| Compound | Symmetry | Theory | Bulk modulus [GPa] | expt. |
|---|---|---|---|---|
| monoclinic BiNa2SbSe4 | P2_1/m | DFT (r2SCAN) | 33 | - |
| α-hafnium | - | DFT (r2SCAN) | 111 | bulk modulus = 109 GPa (hcp, polycrystal, 298 K) |
| rhombohedral Ta4Ti4C5N3 | R-3m | DFT (r2SCAN) | 308 | - |
| rhombohedral SnPtSe | R3 | r²SCAN+rVV10 | 122 | - |
| monoclinic Mg3ZnO8NH3 | P2_1 | r²SCAN+rVV10 | 64 | - |
| orthorhombic Re2NbB | Cmcm | DFT (r2SCAN) | 326 | - |
| orthorhombic CuNaO | Cmme | DFT (r2SCAN) | 62 | - |
| monoclinic MgLi3GeP3 | Cm | DFT (r2SCAN) | 49 | - |
| monoclinic CdV2O6 (cadmium metavanadate) | C2/m | DFT (r2SCAN) | 39 | - |
| monoclinic GaSiO2N | C2/m | DFT (r2SCAN) | 229 | - |
| orthorhombic Sn2AlSr2Li | Ibam | DFT-PBEsol | 38 | - |
| tetragonal Ni4Si | I4/m | DFT (r2SCAN) | 237 | - |
| monoclinic NbZr4ScN6 | C2/m | DFT-PBEsol | 270 | - |
| rhombohedral Zn2CuLuTe4 | R3m | r²SCAN+rVV10 | 55 | - |
| trigonal Bi3O3S | P-31m | DFT (r2SCAN) | 80 | - |
| triclinic Bi3Ni2MnO15P3 | P-1 | r²SCAN+U | 81 | - |
| tetragonal PtSm2BaO5 | P4/mbm | DFT (r2SCAN) | 143 | - |
| monoclinic ULu2O6 | C2/c | DFT (r2SCAN) | 150 | - |
| cubic SnAlNb6 | Pm-3 | DFT-PBEsol | 172 | - |
| cubic Ga12MnY4 | Im-3m | DFT (r2SCAN) | 81 | - |
| orthorhombic Cs2TiO3 (cesium metatitanate) | Cmce | DFT (r2SCAN) | 30 | - |
| anti-bixbyite zinc nitride | - | DFT (r2SCAN) | 152 | - |
| orthorhombic SnPtS | Pca2_1 | DFT (r2SCAN) | 126 | - |
| orthorhombic WB (tungsten monoboride) | Cmcm | DFT-PBEsol | 354 | WB (I41/amd): bulk modulus = 381 GPa (powder, radial X-ray diffraction in a diamond anvil cell to 36 GPa) |